DFT results

1. CrB-type manganese monoboride, +3% biaxial (001) strain at constant perpendicular cell length: PBEsol magnetic moment 0.9 μB per atom; vs observed: unstrained MnB (Cmcm): saturation moment per atom 0.77 μB (10 K, vibrating-sample magnetometry)
2. FeCo₄Zn in C2/m: PBEsol magnetic moment 1.4 μB per atom
3. CsAs₄N₃O₆ in P6/mmm, applied [11̄00]–[112̄0] shear of +1.8%: HSE06 computed band gap 3.9 eV
4. BaBF₅ in Pmn2₁, +0.5% (001) biaxial strain: PBEsol energy relative to the unstrained cell -0.002 meV/atom, mean in-plane stress, positive in tension 0.435 GPa
5. WCl6 in P-31m: mTASK computed smallest direct gap 2.389 eV
6. CO2 in C2/c, at 3 GPa: HSE06+D3(BJ) electron effective mass 0.68 electron masses
7. C₁₆H₆S₆ in C2/c, pressurized to 1 GPa: r2SCAN+D3(BJ) lattice constant a 33.19 Å, lattice constant b 3.750 Å, lattice constant c 10.84 Å, density 1.960 g/cm³, mean distance to the nearest neighbour 1.330 Å, shortest distance from H to its first shell of neighbours 1.077 Å; vs observed: C16H6S6 (C2/c): a = 33.689, b = 3.883, c = 11.105 Å (160 K, X-ray diffraction, on the paper's own axes)
8. LaCeCu2Sn2 in P-6m2: HSE06 computed band gap 0.0 eV
9. CdZn3O4 in P-4m2: r2SCAN-L electron effective mass 0.09 electron masses
10. Pd₃Sn₄ in R3̄m: PBEsol volume 21 Å³ per atom
11. HfFeBC in P4/nmm, +4.5% (001) biaxial strain: HSE06 (remark: not the ground state) magnetic moment 0.5 μB per atom
12. Bi3SbSe2Te4 in Pm, -2% biaxial strain in the (010) plane: r2SCAN+D3(BJ) computed smallest direct gap 0.270 eV